Calculated properties

crystal	space group	system	method	result	lab value
H2SeSi	Cm	-	r2SCAN+D4	formation energy from the elements -0.19 eV atom⁻¹	-
Ca2IrO6Pb	R3	-	r2SCAN	theoretical VBM–CBM gap 0.37 eV	-
Hf2LaS6Tl	Pmc21	-	r2SCAN with spin-orbit coupling	spin splitting at the top of the valence band with the r2SCAN meta-GGA 3 meV; CB-edge spin splitting Δ_c from r2SCAN 55 meV; Rashba parameter at the conduction band minimum (r2SCAN) 0.40 eV Å; proportion of conduction band edge spin polarization along one axis, r2SCAN meta-GGA 93 %; overall proportion of CBM spin polarization along one axis from r2SCAN 90 %	-
cubic perovskite O3PaRb	-	-	r2SCAN	formation energy from the elements -3.36 eV atom⁻¹	-
orthorhombic CaMoO3	-	-	r2SCAN+U	theoretical direct gap E_g^dir 1.19 eV	-
beta-chromium oxide hydroxide	Pmn21	kelvin: 600	PBEsol+DMFT on the frontier bands at 600 K, paramagnetic	band gap in the paramagnetic state (frontier-band DMFT) 4.3 eV; screened local moment along a single axis in paramagnetic frontier-band DMFT 3 Bohr magnetons; instantaneous local moment √⟨m_z²⟩ from DMFT for the frontier bands 2.99 Bohr magnetons	CrO(OH) (phase not stated): optical gap 3.0 eV (n-type inner layer of passive film on Cr, pH 8.5 buffer, photocurrent spectroscopy)
KPbRh3S2	R-3m	-	r2SCAN	cell volume per atom 22.8 Å³/atom	-
TmNiSb	F-43m	-	PBE	cell volume per atom 20.8 Å³/atom	volume 20.26 Å³/atom (diffraction)
Ba-122	I4/mmm	-	r2SCAN	calculated density 6.15 g/cm³; E_hull (compound itself excluded from the hull) -93 meV atom⁻¹; atomisation energy per atom 4.11 eV atom⁻¹; density of states at the Fermi energy 0.09 per eV per atom	-
CrF6K3	R-3	-	r2SCAN+U	cell volume per atom 16.3 Å³/atom	-
CsHfO3Tl	Cmcm	-	an optimally tuned hybrid (PBE-based, with a spin-orbit correction)	theoretical band gap indirectness (E_dir − E_g) from the optimally tuned hybrid 0.04 eV	-
As2Co3Mn5	P42/mmc	-	r2SCAN	net spin moment 1.39 μB/atom	-
Ba2Bi2O5	P21/c	-	r2SCAN	formation energy from the elements -2.09 eV atom⁻¹	-
LuPd2Sb	Fm-3m	-	PBE	calculated density 10.98 g/cm³; E_hull (compound itself excluded from the hull) 69 meV atom⁻¹; atomisation energy per atom 4.39 eV atom⁻¹; density of states at the Fermi energy 0.28 per eV per atom	-
AlF9H3Y	R3	-	r2SCAN	net spin moment 0.00 μB/atom	-
cobalt(III) oxyhydroxide	Pmn21	spin-unpolarized	r2SCAN+rVV10	cell volume per atom 6.8 Å³/atom	CoO(OH) (P63/mmc): volume 7.77 Å³/atom (diffraction)